{"compound": "monoclinic In2GaAlP4", "space_group": "Cm", "method": "PET-OMAD-S (machine-learned potential)", "lowest optical phonon at the zone centre (negative if imaginary) [cm⁻¹]": 57.22}
{"compound": "cubic CsAg3Br4", "space_group": "Pm-3m", "method": "r2SCAN meta-GGA", "hole mass (harmonic mean over directions) [m_e]": 0.838}
{"compound": "trigonal Mg4HgZnTe6", "space_group": "P3m1", "system": "constrained to the Cd4HgZnTe6 lattice", "method": "SevenNet-l3i5 (machine-learned potential)", "remark": "without LO-TO splitting", "highest zone-center phonon [cm-1]": 215}
{"compound": "BeF2", "space_group": "I-42d", "method": "DFT (PBEsol)", "volume [Å³/atom]": 13.2, "measured": "BeF2 (P6222): volume = 12.43 Å³/atom (diffraction)"}
{"compound": "Au6AgPd", "space_group": "Cmmm", "method": "DFT (PBEsol)", "calculated band gap [eV]": 0.00}
{"compound": "Cu2HgGeSTe2Se", "space_group": "Cm", "system": "on the lattice of Cu2HgSiSTe2Se", "method": "DFT (PBEsol)", "lowest optical phonon at the zone centre (negative if imaginary) [cm⁻¹]": 27.11}
{"compound": "orthorhombic In3AlP4", "space_group": "Pmm2", "system": "constrained to the In3AlAs4 lattice", "method": "M06-SX", "calculated smallest direct gap [eV]": 1.306, "measured": "In3AlP4 (alloy, P63mc): band gap = 2.05 eV (nanostructure, 300 K, cathodoluminescence)"}
{"compound": "orthorhombic NbVPt8", "space_group": "Cmmm", "method": "r2SCAN+D3(BJ)", "density of states within about 0.2 eV of the Fermi level [states/eV per atom]": 0.922}
{"compound": "rhombohedral TeO3", "space_group": "R-3c", "system": "under uniaxial strain of +1.6% in the [0001] direction, other dimensions fixed", "method": "r2SCAN meta-GGA", "mean distance to the nearest neighbour [Å]": 1.920, "shortest distance from Te to its first shell of neighbours [Å]": 1.920, "longest distance from Te to its first shell of neighbours [Å]": 1.920}
{"compound": "orthorhombic NbPt2", "space_group": "Immm", "method": "r2SCAN meta-GGA", "longest distance from Nb to its first shell of neighbours [Å]": 2.859}
{"compound": "tetragonal CaTiPt2Ga", "space_group": "I-4m2", "method": "OFR2", "formation energy [eV/atom]": -0.89}
{"compound": "NiC2N2SeS", "space_group": "Cm", "system": "+1.5% uniaxial strain along [010]", "method": "rVV10", "largest spin moment on one atom [μB]": 1.305, "energy relative to the unstrained cell [meV/atom]": 0.407, "uniaxial stress, positive in tension [GPa]": 0.511}
{"compound": "tetragonal Ca4AuCu", "space_group": "I422", "method": "SevenNet-0 (machine-learned potential)", "volume [Å³/atom]": 29.3}
{"compound": "trigonal Fe2Ga2Ge", "space_group": "P-3m1", "method": "DFT (PBEsol)", "remark": "not the ground state", "lowest optical phonon at the zone centre (negative if imaginary) [cm⁻¹]": 115.5}
{"compound": "rhombohedral CGe2Si2", "space_group": "R3m", "method": "DFT (PBEsol)", "remark": "without LO-TO splitting", "highest zone-center phonon [cm-1]": 710}
{"compound": "Ag2CdGeTe2Se2", "space_group": "C2", "method": "PBE0", "volume [Å³/atom]": 29.3}